Simulation summary

According to GGA-PBE, Hf<sub>3</sub>GeO<sub>8</sub> (Cm) has a formation energy of -2.91 eV/atom.
At the r²SCAN level, BaPbZr<sub>2</sub>O<sub>6</sub> (Pmm2) (remark: doubtful: it includes the strain energy of another functional's geometry) shows a formation energy of -3.20 eV/atom.
At the rSCAN level, 4H-ZnS (input structure: variant 2 in space group P63mc) (remark: doubtful: it includes the strain energy of another functional's geometry) shows a formation energy of -0.99 eV/atom. As measured, ZnS (F-43m) has a formation enthalpy of -206.1 kJ/mol.
According to GGA-PBEsol, YScIn4N6 (Cm) has a formation energy of -0.58 eV/atom.
According to GGA-PBE, HfCr<sub>3</sub>N<sub>4</sub> (Cmmm) (remark: doubtful: it includes the strain energy of another functional's geometry) has a formation energy of -0.95 eV/atom.
According to GGA-PBE, WReSe<sub>4</sub> (P-6m2) (remark: doubtful: it includes the strain energy of another functional's geometry) has a formation energy of -0.29 eV/atom.
According to PET-OMat-S (machine-learned potential), TiZr<sub>2</sub>N<sub>3</sub> (P-3m1) has a formation energy of -1.77 eV/atom.
At the MACE-MPA-0 (machine-learned potential) level, CoNiGe4 (P4/nmm) shows a formation energy of -0.17 eV/atom.
At the PET-MAD-S 1.6 (machine-learned potential) level, ZnSe (P63/mmc) (remark: doubtful: it includes the strain energy of another functional's geometry) shows a formation energy of -0.53 eV/atom. Measurements on ZnSe (F-43m) find a formation enthalpy of -163 kJ/mol, or -0.846 eV/atom.
According to PET-MAD-S 1.6 (machine-learned potential), ScB5N6 (P3m1) (remark: doubtful: it includes the strain energy of another functional's geometry) has a formation energy of -0.83 eV/atom.
According to PBE+D3, Bi<sub>3</sub>SbTe<sub>6</sub> (R3m) (remark: doubtful: it includes the strain energy of another functional's geometry) has a formation energy of -0.21 eV/atom.
According to GGA-PBE, ZnTe<sub>2</sub>O<sub>5</sub> (Pbcn) (remark: doubtful: it includes the strain energy of another functional's geometry) has a formation energy of -1.12 eV/atom.
At the PBE+SOC level, rock-salt AgCl (Fm-3m) shows a formation energy of -0.51 eV/atom. Experimentally, AgCl (Fm-3m) has a formation enthalpy of -127.07 kJ/mol (298.15 K).
According to LDA, ordered Sn<sub>0.25</sub>Ge<sub>0.75</sub>Se<sub>0.75</sub>Te<sub>0.25</sub> (Pm) (remark: doubtful: it includes the strain energy of another functional's geometry) has a formation energy of -0.19 eV/atom.
According to GGA-PBE, Cu<sub>6</sub>Cl<sub>5</sub>I (Cmmm) (remark: doubtful: it includes the strain energy of another functional's geometry) has a formation energy of -0.17 eV/atom.
At the PBE+D3 level, Ag<sub>6</sub>InBi (Pmm2) (remark: doubtful: it includes the strain energy of another functional's geometry) shows a formation energy of 0.00 eV/atom.
According to GGA-PBE, HoCoGe (Pnma) has a formation energy of -0.67 eV/atom.
According to GGA-PBE, ordered Hf<sub>2.5</sub>Ti<sub>0.5</sub>CN<sub>2</sub> (P-3m1) has a formation energy of -1.61 eV/atom.
According to r²SCAN, Ti<sub>3</sub>Nb<sub>2</sub>Al<sub>11</sub> (P4mm) (remark: doubtful: it includes the strain energy of another functional's geometry) has a formation energy of -0.45 eV/atom.
According to LAK, FeSi (P6<sub>3</sub>/mmc) (remark: doubtful: it includes the strain energy of another functional's geometry) has a formation energy of 0.59 eV/atom. Measurements on FeSi (cubic, P213) find a formation enthalpy of -80.4 kJ/mol.
According to WC, ordered PbTi<sub>0.5</sub>Zr<sub>0.5</sub>O<sub>3</sub> (P4/mmm) has a formation energy of -2.53 eV/atom.
At the LDA level, K<sub>2</sub>Sn<sub>2</sub>CS (P3m1) shows a formation energy of 0.10 eV/atom.
According to PET-OMat-S (machine-learned potential), ZrMoGeSi<sub>3</sub> (Amm2) has a formation energy of -0.31 eV/atom.
According to LDA, ZrCrMo<sub>4</sub>N<sub>6</sub> (P3m1) (remark: doubtful: it includes the strain energy of another functional's geometry) has a formation energy of -1.17 eV/atom.